{"compound": "cubic Cu8Si", "space_group": "Fm-3m, #225", "method": "r²SCAN, harmonic", "lowest optical phonon at Γ (negative if imaginary) by r2SCAN [cm⁻¹]": 69, "highest phonon at Γ without the LO shift by r2SCAN [cm⁻¹]": 287, "lowest phonon among the waves that double the cell (negative if imaginary) by r2SCAN [cm⁻¹]": 48, "most imaginary phonon (negative, or 0 if there is none) by r2SCAN [cm⁻¹]": 0, "top of the phonon spectrum by r2SCAN [cm⁻¹]": 287, "mean phonon frequency by r2SCAN [cm⁻¹]": 176}
{"compound": "cubic Ba2LiBrO6", "space_group": "Fm-3m, #225", "system": "(210) slab", "method": "r2SCAN", "surface energy [J/m²]": 0.8}
{"compound": "monoclinic FeBiSiO5", "space_group": "Cc, #9", "method": "r²SCANh", "calculated band gap [eV]": 3.0}
{"compound": "rhombohedral Sn2SrAs2", "space_group": "R-3m, #166", "method": "r2SCAN", "shear modulus [GPa]": 33, "Young's modulus [GPa]": 79}
{"compound": "cubic NiCo3Fe4", "space_group": "Im-3m, #229", "system": "(100) slab", "method": "r2SCAN", "surface energy [J/m²]": 2.7}
{"compound": "monoclinic RuScTe3", "space_group": "P21/m, #11", "system": "spin-unpolarized", "method": "r²SCAN+rVV10", "volume [Å³ per atom]": 26}
{"compound": "monoclinic IrCoFe2Y2", "space_group": "C2/m, #12", "method": "r2SCAN", "self-consistent anisotropy field in r2SCAN [T]": 11.1, "self-consistent magnetic hardness κ in r2SCAN": 2.83, "self-consistent bound on the energy product in r2SCAN [kJ/m³]": 95, "magnetisation μ0M in r2SCAN [T]": 0.69}
{"compound": "orthorhombic ZrGe7", "space_group": "Cmcm, #63", "method": "r2SCAN", "volume [Å³ per atom]": 21}
{"compound": "orthorhombic Zn2MgSe3", "space_group": "Imm2, #44", "system": "light: 450, lifetime: 1, gap: HSE06, bands: semilocal, shift: -0.1", "method": "a photovoltaic cell's simulation (drift-diffusion from r²SCAN and HSE06, with an input set by hand)", "remark": "with an input set by hand", "cell efficiency under the laser at 450 nm [%]": 64.0, "open-circuit voltage under the laser at 450 nm [V]": 2.09, "short-circuit current per watt under the laser at 450 nm [mA/W]": 359, "fill factor under the laser at 450 nm [%]": 85}
{"compound": "orthorhombic Ga6Mn2P", "space_group": "Cmm2, #35", "method": "r2SCAN", "magnetic moment [μB per atom]": 0.0}
{"compound": "monoclinic V2O5", "space_group": "C2/c, #15", "method": "HSE06", "calculated band gap [eV]": 3.0, "lab value": "V2O5 (Pmmn): band gap = 2.06 eV (powder, diffuse reflectance)"}
{"compound": "orthorhombic V2IrO5", "space_group": "Pmn21, #31", "method": "r²SCAN+U", "formation energy [eV per atom]": -2.0}
{"compound": "orthorhombic AlZnSbSe", "space_group": "Pca21, #29", "method": "r²SCAN+rVV10", "volume [Å³ per atom]": 26}
{"compound": "hexagonal NiLi", "space_group": "P-6m2, #187", "method": "r2SCAN", "density [g/cm³]": 4.96, "cohesive energy [eV/atom]": 3.08, "states at Fermi level [per eV per atom]": 0.57}
{"compound": "monoclinic Zn3GeO5", "space_group": "P21, #4", "method": "r2SCAN", "volume [Å³ per atom]": 13}
{"compound": "orthorhombic AlZn3Sb3", "space_group": "Pmn21, #31", "method": "r²SCAN+rVV10", "formation energy [eV per atom]": 0.0}
{"compound": "YPaOs", "space_group": "Pnma", "method": "r2SCAN", "magnetic moment [μB per atom]": 0.0}
{"compound": "Bi2GeS5", "space_group": "P21/c", "method": "r²SCAN+rVV10", "density [g/cm³]": 5.10, "energy above competing phases [meV/atom]": 28, "cohesive energy [eV/atom]": 3.47}
{"compound": "rhombohedral CsGeBr3", "space_group": "R3m", "method": "the Wannier-Mott model (on r²SCAN's masses and permittivity)", "remark": "by the Wannier-Mott model", "calculated binding energy of the exciton that the optical gap counts [eV]": 0.04}
{"compound": "triclinic NiTeSe5", "space_group": "P1, #1", "method": "r²SCAN+rVV10", "density [g/cm³]": 5.63, "energy above competing phases [meV/atom]": 80, "cohesive energy [eV/atom]": 3.06}
{"compound": "tetragonal InAgS2", "method": "r²SCANh", "volume [Å³ per atom]": 25, "lab value": "volume = 24.16 Å³/atom (diffraction)"}
{"compound": "AuGeP", "space_group": "P21/c", "method": "r²SCAN+rVV10", "bulk modulus [GPa]": 96}
{"compound": "tetragonal Fe4MgLuSi4", "space_group": "P4/mmm, #123", "method": "r2SCAN", "formation energy [eV per atom]": -0.3}
{"compound": "Be3As2", "space_group": "Ia-3", "method": "diffusion Monte Carlo on cohesion (with LDA's fixed nodes)", "cohesive energy by diffusion Monte Carlo [eV per atom]": 3.28}